Q: What does TASK give for GdScO3 in Pnma (+2% uniaxial strain along [100])?
A: The maximum local spin moment is 6.752 μ_B.

Task: estimate the HSE06 result for CoCu₂In₂ in P3m1 (8 GPa) (remark: doubtful).
Answer: maximum local spin moment 1.935 μ_B

Q: What does AM05 give for Cr₂S₃ in R3̄c?
A: The maximum local spin moment is 2.980 μ_B.
Measurements on Cr2S3 (β, R-3) find an ordered moment of 1.36 μB (for Cr, 4.2 K, Cr II site).

Q: What does HSE06 give for Sr2LaRuO6 in P-1 (remark: not the ground state)?
A: The maximum local spin moment is 1.900 μ_B.

Q: What does r2SCAN give for MoVTe₄ in P6̄m2 (-3% [11̄00] uniaxial strain)?
A: The maximum local spin moment is 1.197 μ_B.

Q: What does PBEsol give for MnCd3Se4 in P-42m?
A: The maximum local spin moment is 4.195 μ_B.

Task: estimate the optB88-vdW+U result for Ba₂SrMn₂O₈ in R3̄m.
Answer: maximum local spin moment 1.846 μ_B

Task: estimate the HSEsol result for PbMnF₆ in R3̄.
Answer: maximum local spin moment 2.642 μ_B

Task: estimate the PBEsol result for CrTiSi₃C₅ in P3m1 (-0.5% equibiaxial strain in (0001)).
Answer: maximum local spin moment 1.671 μ_B, strain energy 0.764 meV atom⁻¹ and average in-plane stress (tensile positive) -2.241 GPa

Q: What does r2SCAN give for VRuTaO₆ in P4₂nm (remark: doubtful)?
A: The maximum local spin moment is 0.894 μ_B.

Q: What does r2SCAN+rVV10 give for Mn₂CoAl in F4̄3m (-1.5% equibiaxial strain in (110)) (remark: doubtful: the run may have ended in a false, metastable or unconverged electronic or spin state)?
A: The maximum local spin moment is 3.634 μ_B.

Q: What does PBEsol give for defect chalcopyrite MnGa₂Se₄ (-1.2% equibiaxial strain in (001))?
A: The maximum local spin moment is 4.169 μ_B, the strain energy is 1.003 meV atom⁻¹ and the average in-plane stress (tensile positive) is -0.570 GPa.
Measurements on unstrained MnGa2Se4 (I-4) find an ordered moment of 4.8 μB (for Mn, neutron powder diffraction at 4.2 and 3 K).

Q: What does r2SCAN+rVV10 give for CdI2-type VI₂?
A: The maximum local spin moment is 2.813 μ_B.

Task: estimate the r2SCAN+rVV10 result for Li₂RuBr₆ in R3̄.
Answer: maximum local spin moment 1.436 μ_B

Task: estimate the HSE06 result for pyrochlore Lu₂V₂O₇ (6 GPa).
Answer: maximum local spin moment 0.871 μ_B
Measurements on Lu2V2O7 (Fd-3m) at ambient pressure find an ordered moment of 0.97 μB (powder, for V, 5 K, SQUID saturation moment per V).

Q: What does rev-vdW-DF2 give for α-O?
A: The maximum local spin moment is 0.812 μ_B.